Calculated properties

Crystal	Space group	Case	Method	Remark	Result	measured
orthorhombic Au1 Pd2 Sn1	Pmmm, no. 47	lattice fixed to that of Pd₂CuSn	PBEsol	-	DOS within ~0.4 eV of E_F 0.466 states/eV per atom	-
monoclinic In7 Pt4 Rh2 Sn1	Pm, no. 6	uniaxial [100] strain of +1.6%, laterally clamped	HSE06	-	DOS within ~0.4 eV of E_F 0.410 states/eV per atom	-
trigonal Pt5 S1 Se8 Te1	P3m1, no. 156	+1.5% biaxial strain parallel to (0001)	rev-vdW-DF2	-	DOS within ~0.4 eV of E_F 0.309 states/eV per atom; energy relative to the unstrained structure 4.757 meV atom⁻¹; average in-plane stress (tensile positive) 2.527 GPa	-
monoclinic S8 V5	C2/m, no. 12	+1.5% biaxial strain parallel to (100)	TM	-	DOS within ~0.4 eV of E_F 0.450 states/eV per atom; spin polarization near E_F 59.86 %; highest spin moment of any atom 1.874 μB	unstrained S8 V5 (C2/m): ordered moment 1.5 μB (for V, neutron diffraction)
triclinic Al1 C4 F2 O2	P-1, no. 2	lattice fixed to that of TlC₄O₂F₂	r²SCAN	-	DOS within ~0.4 eV of E_F 0.175 states/eV per atom	-
orthorhombic Ga1 In5 N3 Sb3	Pmm2, no. 25	-	TASK	-	DOS within ~0.4 eV of E_F 0.193 states/eV per atom	-
orthorhombic Al3 Ga1 Pt10 Y2	Amm2, no. 38	-	PBEsol	-	DOS within ~0.4 eV of E_F 0.238 states/eV per atom	-
orthorhombic Ca1 Cu2 O3	Pmmn, no. 59	uniaxial strain ε = +1.5% along [100]	optB88-vdW	-	DOS within ~0.4 eV of E_F 0.306 states/eV per atom; energy relative to the unstrained structure 1.287 meV atom⁻¹; uniaxial stress σ (positive in tension) 1.923 GPa	-
rhombohedral Co7 Mo3 Ta1 W2	R3m, no. 160	-	v2-sregTM	-	DOS within ~0.4 eV of E_F 1.186 states/eV per atom; spin polarization near E_F -10.93 %; highest spin moment of any atom 1.347 μB	-
orthorhombic Pb1 Pd1	Pnma, no. 62	-	LDA	-	DOS within ~0.4 eV of E_F 0.371 states/eV per atom	-
rhombohedral Ba4 O12 Ru2 Ta1 Zr1	R-3m, no. 166	-	r²SCAN	-	DOS within ~0.4 eV of E_F 0.225 states/eV per atom; spin polarization near E_F -99.10 %; highest spin moment of any atom 0.950 μB	-
trigonal Ba1 O6 Ru1 Ti1	P-31m, no. 162	-	PBEsol	-	DOS within ~0.4 eV of E_F 0.770 states/eV per atom	-
orthorhombic Co3 Cu6 Ti1 Zr2	Fmmm, no. 69	+1.6% (001) biaxial strain, out-of-plane dimension fixed	PBEsol	-	DOS within ~0.4 eV of E_F 0.396 states/eV per atom; energy relative to the unstrained structure 7.401 meV atom⁻¹; average in-plane stress (tensile positive) 5.546 GPa	-
NbSi2C3	P3m1	at 6 GPa	MS2	-	DOS within ~0.4 eV of E_F 0.216 states/eV per atom	-
AuNiCo6In4	P3m1	-	PBEsol	-	DOS within ~0.4 eV of E_F 1.169 states/eV per atom; spin polarization near E_F -58.28 %; highest spin moment of any atom 1.761 μB	-
Zr2Fe2GeSb	I-42d	spins alternating (001) planes	v2-sregTM	-	DOS within ~0.4 eV of E_F 0.731 states/eV per atom; highest spin moment of any atom 1.597 μB	-
hexagonal In1 Nb3 O9	P6mm, no. 183	-	optB88-vdW	-	DOS within ~0.4 eV of E_F 0.434 states/eV per atom	-
MoN	I4/mmm	on the lattice of CrN	WC	-	DOS within ~0.4 eV of E_F 0.643 states/eV per atom	-
Ta3WCo8	R3m	no spin	LDA	-	DOS within ~0.4 eV of E_F 1.489 states/eV per atom	-
tetragonal N1 O1 Sn4	I4₁md, no. 109	-	PBEsol	-	DOS within ~0.4 eV of E_F 0.366 states/eV per atom	-
orthorhombic Ga1 Ni1 Pt4	Cmmm, no. 65	AFM stacking of FM (110) layers	PBEsol	-	DOS within ~0.4 eV of E_F 0.881 states/eV per atom; highest spin moment of any atom 0.203 μB; energy with respect to the ferromagnetically initialized state 7.26 meV per Ni atom	-
orthorhombic Co2 Mn3 Ni7	Pmmm, no. 47	uniaxial strain ε = -0.75% along [100]	PBEsol	-	DOS within ~0.4 eV of E_F 1.306 states/eV per atom; spin polarization near E_F 19.19 %; highest spin moment of any atom 2.809 μB; energy relative to the unstrained structure 0.266 meV atom⁻¹; uniaxial stress σ (positive in tension) -1.222 GPa	-
trigonal C2 Si3 Sn1	P3m1, no. 156	at 4 gigapascals	optB88-vdW	-	DOS within ~0.4 eV of E_F 0.108 states/eV per atom	-
cubic Mn1 Sr1 Zn3	Pm-3m, no. 221	-	LDA	not the ground state	DOS within ~0.4 eV of E_F 0.983 states/eV per atom; highest spin moment of any atom 2.444 μB	-